hcp Cd by OFR2 -> polycrystalline shear modulus G 24.1 GPa, Young's modulus (isotropic average) 62.8 GPa, isotropic transverse contraction ratio 0.303, elastic stiffness coefficient c11 133 GPa, elastic stiffness coefficient c12 53.6 GPa, elastic stiffness coefficient c13 36.0 GPa [experiment: shear modulus = 24.132 GPa (cast), Young's modulus = 55 GPa (hcp, average), Poisson's ratio = 0.3 (isotropic), C11 = 121 GPa (hexagonal, single crystal, 293 K, isothermal), C12 = 39.8 GPa (hcp, single crystal), C13 = 39.9 GPa (hexagonal, single crystal, 300 K)]
h-InO3Y by PBE0 -> volume per atom 13.9 Å3/atom [experiment: volume = 13.86 Å³/atom (diffraction)]
1T-Se2V (space group P-3m1, #164) by HSE06 hybrid DFT -> spin moment at the V site 1.30 μB
Bi2Ca (space group Cmcm, #63) by MS2 -> formation energy -0.58 eV/atom